First-principles data

| Compound | Space group | Case | Theory | Remark | Result | experiment |
|---|---|---|---|---|---|---|
| cadmium oxide | - | (001) surface slab, about 12 Å thick, with Sr for the outermost Cd | DFT-PBEsol | - | valence band maximum below the vacuum level 2.88 eV | - |
| TaAl | #65 | - | DFT (LDA) | - | electronic DOS in a window of about ±0.2 eV centered on the Fermi energy 0.356 states/eV per atom; mean Fermi velocity ⟨vF⟩ 5.614 10⁵ m/s | - |
| CdScInSe₄ | #16 | - | WC | doubtful: it includes the strain energy of another functional's geometry | mixing energy relative to CdIn₂Se₄ and CdSc₂Se₄ in the P-42m structure 14.28 meV atom⁻¹ | - |
| RuGe(110) surface | #221 | 12.7 Å film | PET-OMAD-S (machine-learned potential) | - | surface energy per unit area 1.33 J/m² | - |
| Mg₃ZnO₄ | #38 | - | rigid-ion Morse (force field) | - | cell volume per atom 12.5 Å³/atom | - |
| VNb₂CN₂ | #187 | molybdenum substituting for vanadium, 1 in 4 | SCAN | doubtful: it includes the strain energy of another functional's geometry | ΔE_sub 0.59 eV | - |
| ZrTiWSi₆ | #3 | neutral zirconium vacancy, 36-atom cell | DFT-r2SCAN | - | electronic DOS in a window of about ±0.4 eV centered on the Fermi energy 0.318 states/eV per atom | - |
| hexagonal lutetia(0001) surface | - | 17.3 Å film | DFT-PBE | - | valence band maximum below the vacuum level 6.59 eV | - |
| rock-salt TaC | Fm-3m | neutral C interstitial, 32-atom cell, C-rich | DFT-PBEsol | - | defect formation enthalpy ΔHf 5.45 eV | - |
| Sr₄SeS₃ | #221 | - | DFT-PBE | - | εs 12.4 | - |
| YScGaN₃ | #156 | - | DFT-HSE06 | - | computed largest gap near EF 1.825 eV; computed energy gap between occupied and unoccupied states 1.825 eV | - |
| GeSiO₄(001) surface | #14 | 4.7 Å film | rigid-ion Morse (force field) | - | surface energy per unit area 1.69 J/m² | - |
| Mg2CdO3 | P-3m1 | (10-10) surface, 8.1 Å film | PBE+D3 | - | WF 3.69 eV | - |
| Ti8C5 | R-3m | Sc substituting for Ti (3-fold site), 1 in 16 | DFT (LDA) | doubtful: it includes the strain energy of another functional's geometry | ΔE_sub 0.43 eV | - |
| AuCuGe₂(10-10) surface | #164 | 6.9 Å film | DFT-PBE | - | WF 4.27 eV | - |
| beta-magnesium chloride | - | two-dimensional structure, 1 layer | PBE+D3(BJ) | - | computed energy band gap 6.08 eV | bulk MgCl2 (R-3m): band gap = 7.5 eV (estimated from Cl K X-ray emission and absorption spectra) |
| HfWO₄ | #123 | - | DFT-PBE | - | electronic DOS in a window of about ±0.4 eV centered on the Fermi energy 0.650 states/eV per atom | - |
| K2NaCl3 | P-3m1 | under +1.5% of biaxial strain in the (0001) plane ({111} on the underlying cubic axes) | DFT-PBEsol | - | cell parameter a 4.314 Å | - |
| TaNbN | #129 | - | DFT-PBE | - | cell volume per atom 13.2 Å³/atom | - |
| monoclinic sodium hydroxide | - | neutral oxygen vacancy, 24-atom cell | DFT (LDA) | - | computed largest gap near EF 3.312 eV; computed energy gap between occupied and unoccupied states 3.312 eV | - |
| W₃MoS₂Se₆ | #8 | - | rev-vdW-DF2 | - | computed largest gap near EF 0.852 eV; computed energy gap between occupied and unoccupied states 0.852 eV | - |
| orthorhombic TiNiSi(010) surface | - | 5.4 Å film | DFT-r2SCAN | - | WF 4.58 eV | - |
| In2GaAs2Sb | P3m1 | neutral In vacancy (next to 4 As), 24-atom cell, from the pure elements | PET-OMat-S (machine-learned potential) | - | defect formation enthalpy ΔHf 2.70 eV | - |
| Si₉C(100) surface | #44 | 5.5 Å film | DFT (LDA) | doubtful: it includes the strain energy of another functional's geometry | surface energy per unit area 1.42 J/m² | - |
| Ni3In2Sb2 | Cm | (010) surface, 4.1 Å film | DFT-PBE | - | surface energy per unit area 0.87 J/m² | - |
| In₂AlP₃(010) surface | #9 | 3.5 Å film | DFT (LDA) | - | valence band maximum below the vacuum level 5.71 eV | - |
| GaAl | #166 | - | PBE+SOC | - | electronic DOS in a window of about ±0.4 eV centered on the Fermi energy 0.409 states/eV per atom | - |
| monoclinic gallium(III) sulfide(010) surface | - | 12.8 Å film | DFT-PBEsol | - | computed direct band gap 1.680 eV | bulk Ga2S3 (Cc): band gap = 3.2 eV |
| TaNb₂N₃ | #187 | neutral niobium vacancy, under +1.5% of biaxial strain in the (0001) plane, 24-atom cell | DFT-r2SCAN | - | electronic DOS in a window of about ±0.4 eV centered on the Fermi energy 0.262 states/eV per atom | - |
| CoNi₂Si₆(001) surface | #71 | 5.7 Å film | DFT-PBE | - | WF 5.04 eV | - |
| RuNiGeSi | P21 | (001) surface, 14.1 Å film | DFT-PBE | doubtful: it includes the strain energy of another functional's geometry | surface energy per unit area 1.51 J/m² | - |
| thallium(I) oxide | #166 | - | PBE+D3(BJ) | - | computed direct band gap 0.419 eV | - |